Calculated properties

formula; symmetry; functional; remark; formation energy per atom [eV per atom]; measured
CrCo2NiB4; Pm; r²SCAN; doubtful: it includes the strain energy of another functional's geometry; -0.27; -
Na7LiB4O10; P1, triclinic; PBE+D3(BJ); doubtful: it includes the strain energy of another functional's geometry; -2.14; -
GeZr2TiO8; C2/m, monoclinic; GGA-PBE; doubtful: it includes the strain energy of another functional's geometry; -2.74; -
TaNbMo2C2; P3m1; GGA-PBEsol; -; -0.41; -
NaLiCl2; P4/mmm, tetragonal; GGA-PBE; -; -1.80; -
TiHI; P63/mmc, hexagonal; GGA-PBEsol; -; -0.17; -
VMo2N3; P-6m2, hexagonal; GGA-PBEsol; -; -0.80; -
Sn2C3Si3; P3m1; r²SCAN; -; 1.19; -
LiAsO2 (lithium metaarsenite); P4mm, tetragonal; rev-vdW-DF2; -; -1.45; -
Na2ZnVO4; P-6m2, hexagonal; r²SCAN; -; -1.89; -
B2 AlRu; Pm-3m; GGA-PBE; -; -0.64; formation enthalpy -124 kJ/mol (give or take 0.017, by direct synthesis calorimetry)
ZnPbSi; P63/mmc, hexagonal; GGA-PBEsol; -; 0.47; -
MoTiN2; P4/mmm, tetragonal; RPBE; -; -0.97; -
manganese aluminium boride MAB phase; -; r²SCAN; doubtful: it includes the strain energy of another functional's geometry; -0.35; -
InGaSe2; R3m; PBE+D3(BJ); -; -0.49; -
W3HfSe6Te2; Pmm2; PBE+D3(BJ); -; -0.52; -